BeCd3O4 [No. 121]; Boltzmann equation in r2SCAN; off-diagonal share of the lattice thermal conductivity at 300 K from r2SCAN Boltzmann transport 2.88 %; ratio of κ_L in the most conductive direction to that in the least conductive at 300 K (Boltzmann transport, r²SCAN) 1.35; r2SCAN BTE phonon thermal conductivity κ_ph in the direction of poorest heat conduction at 300 K 5.23 W/mK; average phonon linewidth-to-frequency ratio at 300 K from the Boltzmann transport equation with r2SCAN 1.76 %; avg. lattice thermal conductivity (LTC) at 300 K with the r2SCAN meta-GGA 6.5 W/mK
BeYKF6 [No. 11]; Boltzmann equation in r2SCAN; off-diagonal share of the lattice thermal conductivity at 300 K from r2SCAN Boltzmann transport 40.35 %; ratio of κ_L in the most conductive direction to that in the least conductive at 300 K (Boltzmann transport, r²SCAN) 1.50; r2SCAN BTE phonon thermal conductivity κ_ph in the direction of poorest heat conduction at 300 K 1.01 W/mK; average phonon linewidth-to-frequency ratio at 300 K from the Boltzmann transport equation with r2SCAN 7.15 %; avg. lattice thermal conductivity (LTC) at 300 K with the r2SCAN meta-GGA 1.24 W/mK
Sr2SiO3Cl2 [No. 87]; Boltzmann equation in r2SCAN; off-diagonal share of the lattice thermal conductivity at 300 K from r2SCAN Boltzmann transport 32.65 %; ratio of κ_L in the most conductive direction to that in the least conductive at 300 K (Boltzmann transport, r²SCAN) 1.14; r2SCAN BTE phonon thermal conductivity κ_ph in the direction of poorest heat conduction at 300 K 0.95 W/mK; average phonon linewidth-to-frequency ratio at 300 K from the Boltzmann transport equation with r2SCAN 4.34 %; avg. lattice thermal conductivity (LTC) at 300 K with the r2SCAN meta-GGA 1 W/mK
HfSi2O6 [No. 15]; Boltzmann equation in r2SCAN; off-diagonal share of the lattice thermal conductivity at 300 K from r2SCAN Boltzmann transport 2.71 %; ratio of κ_L in the most conductive direction to that in the least conductive at 300 K (Boltzmann transport, r²SCAN) 1.56; r2SCAN BTE phonon thermal conductivity κ_ph in the direction of poorest heat conduction at 300 K 8.83 W/mK; average phonon linewidth-to-frequency ratio at 300 K from the Boltzmann transport equation with r2SCAN 1.10 %; lattice thermal conductivity (κ_xx + κ_yy + κ_zz)/3 at 300 K (r2SCAN, BTE) 10.77 W/mK; average lattice thermal conductivity at 300 K for a grain size of 20 nm (r2SCAN) 4.15 W/mK
barium manganate(V) [No. 166]; Boltzmann equation in r2SCAN; off-diagonal share of the lattice thermal conductivity at 300 K from r2SCAN Boltzmann transport 31.10 %; average phonon linewidth-to-frequency ratio at 300 K from the Boltzmann transport equation with r2SCAN 7.39 %
wurtzite-derived zinc silicon nitride; Boltzmann equation in r2SCAN; off-diagonal share of the lattice thermal conductivity at 300 K from r2SCAN Boltzmann transport 0.41 %; ratio of κ_L in the most conductive direction to that in the least conductive at 300 K (Boltzmann transport, r²SCAN) 1.18; r2SCAN BTE phonon thermal conductivity κ_ph in the direction of poorest heat conduction at 300 K 50.80 W/mK; average phonon linewidth-to-frequency ratio at 300 K from the Boltzmann transport equation with r2SCAN 0.75 %; lattice thermal conductivity (κ_xx + κ_yy + κ_zz)/3 at 300 K (r2SCAN, BTE) 54.47 W/mK; average lattice thermal conductivity at 300 K for a grain size of 20 nm (r2SCAN) 4.76 W/mK
Ca2Na2TeO6 [No. 12]; Boltzmann equation in r2SCAN; off-diagonal share of the lattice thermal conductivity at 300 K from r2SCAN Boltzmann transport 5.41 %; ratio of κ_L in the most conductive direction to that in the least conductive at 300 K (Boltzmann transport, r²SCAN) 2.50; r2SCAN BTE phonon thermal conductivity κ_ph in the direction of poorest heat conduction at 300 K 2.79 W/mK; average phonon linewidth-to-frequency ratio at 300 K from the Boltzmann transport equation with r2SCAN 3.21 %; lattice thermal conductivity (κ_xx + κ_yy + κ_zz)/3 at 300 K (r2SCAN, BTE) 5.20 W/mK; average lattice thermal conductivity at 300 K for a grain size of 20 nm (r2SCAN) 2.23 W/mK
chalcopyrite AgAlSe2 [I-42d]; Boltzmann equation in r2SCAN; off-diagonal share of the lattice thermal conductivity at 300 K from r2SCAN Boltzmann transport 14.90 %; ratio of κ_L in the most conductive direction to that in the least conductive at 300 K (Boltzmann transport, r²SCAN) 1.28; r2SCAN BTE phonon thermal conductivity κ_ph in the direction of poorest heat conduction at 300 K 0.72 W/mK; average phonon linewidth-to-frequency ratio at 300 K from the Boltzmann transport equation with r2SCAN 4.43 %; avg. lattice thermal conductivity (LTC) at 300 K with the r2SCAN meta-GGA 0.852 W/mK
pyrite-type zinc diselenide; Boltzmann equation in r2SCAN; off-diagonal share of the lattice thermal conductivity at 300 K from r2SCAN Boltzmann transport 21.00 %; ratio of κ_L in the most conductive direction to that in the least conductive at 300 K (Boltzmann transport, r²SCAN) 1.00; r2SCAN BTE phonon thermal conductivity κ_ph in the direction of poorest heat conduction at 300 K 1.43 W/mK; average phonon linewidth-to-frequency ratio at 300 K from the Boltzmann transport equation with r2SCAN 5.60 %; lattice thermal conductivity (κ_xx + κ_yy + κ_zz)/3 at 300 K (r2SCAN, BTE) 1.43 W/mK; average lattice thermal conductivity at 300 K for a grain size of 20 nm (r2SCAN) 0.9 W/mK
MoTe2 [P63/mmc]; Boltzmann equation in r2SCAN+rVV10 (remark: relaxed again to a volume 12% larger than its try's); off-diagonal share of the lattice thermal conductivity at 300 K from r2SCAN Boltzmann transport 0.13 %; ratio of κ_L in the most conductive direction to that in the least conductive at 300 K (Boltzmann transport, r²SCAN) 10.80; vdW-corrected r2SCAN phonon thermal conductivity κ_ph in the direction of poorest heat conduction at 300 K 2.423 W/mK; average frequency-normalised phonon broadening at 300 K from r2SCAN including dispersion interactions 0.4 %; lattice thermal conductivity (κ_xx + κ_yy + κ_zz)/3 at 300 K (r2SCAN, BTE) 18.25 W/mK; vs measured: thermal conductivity = 2.5 W/(m K) (single crystal, along c, 300 K, TDTR)
ZnLa2O4 [No. 62]; Boltzmann equation in r2SCAN; off-diagonal share of the lattice thermal conductivity at 300 K from r2SCAN Boltzmann transport 10.12 %; ratio of κ_L in the most conductive direction to that in the least conductive at 300 K (Boltzmann transport, r²SCAN) 1.66; r2SCAN BTE phonon thermal conductivity κ_ph in the direction of poorest heat conduction at 300 K 2.72 W/mK; average phonon linewidth-to-frequency ratio at 300 K from the Boltzmann transport equation with r2SCAN 3.38 %; lattice thermal conductivity (κ_xx + κ_yy + κ_zz)/3 at 300 K (r2SCAN, BTE) 3.69 W/mK
zinc telluride; Boltzmann equation in r2SCAN+rVV10; off-diagonal share of the lattice thermal conductivity at 300 K from r2SCAN Boltzmann transport 0.71 %; ratio of κ_L in the most conductive direction to that in the least conductive at 300 K (Boltzmann transport, r²SCAN) 1.00; r2SCAN BTE phonon thermal conductivity κ_ph in the direction of poorest heat conduction at 300 K 20.58 W/mK; average phonon linewidth-to-frequency ratio at 300 K from the Boltzmann transport equation with r2SCAN 1.07 %; lattice thermal conductivity (κ_xx + κ_yy + κ_zz)/3 at 300 K (r2SCAN, BTE) 20.58 W/mK; vs measured: thermal conductivity = 0.18 W/(cm K), or 18 W/(m K) (300 K, lattice part)